Simulation summary

compound  space group  case  lab value  theory  remark  result
Sn4Te2S3Se3  P3m1  -  -  DFT (LDA)  doubtful: the cell and its end members may not have kept one structure  energy relative to the composition-weighted average of Sn4S5Se3 and Sn4Te5Se3 in their P3m1 forms 26.14 meV atom⁻¹
Ga2AgLiS4  I-4  -  -  DFT-HSE06  -  theoretical direct band gap 3.214 eV
HfMg6O8  Fm-3m  -  -  HISS  -  C44 129.5 GPa; Hill-averaged Poisson ratio 0.211; speed of sound (longitudinal, polycrystalline) 7.614 km s⁻¹; transverse elastic wave velocity in the polycrystal 4.607 km s⁻¹; θ_D^el 694.9 K
Al2Ga2Te3SSe2  P1  -  -  DFT-HSE06  -  cell volume per atom 28.7 Å³/atom
Ga3In3NPSb4  Pmm2  -  -  DFT-PBEsol  -  cell volume per atom 26.2 Å³/atom
BaZnO2 (barium zinc oxide)  Cmcm  -  -  WC  doubtful: it includes the strain energy of another functional's geometry  enthalpy of formation -2.08 eV atom⁻¹
BaCsP  P4/nmm  -  -  SCAN+rVV10  doubtful  directional harmonic mean hole mass ⟨1/m_h*⟩⁻¹ 1.088 m0
FeSi-type cobalt monosilicide  -  under uniaxial strain of +1.2% in the [110] direction  unstrained CoSi (P213): highest zone-centre phonon 420 cm⁻¹ (single crystal, infrared reflectivity)  PET-OMat-S (machine-learned potential)  without LO-TO splitting  highest-frequency Γ mode without LO–TO splitting 427 cm⁻¹
ZnNa2SiS2Se2  Fmm2  under biaxial strain of -1.2% in the (010) plane  -  SCAN+rVV10  -  cell volume per atom 23.3 Å³/atom
half-Heusler NiLuSb  F-43m  -  -  DFT-PBEsol  -  bulk modulus B 107 GPa
ZnZr  P4/mmm  -  -  DFT-r2SCAN  -  enthalpy of formation -0.33 eV atom⁻¹
Cu2Ta3  I4/mmm  at 4 gigapascals  -  r2SCAN+SOC  -  theoretical VBM–CBM gap 0.00 eV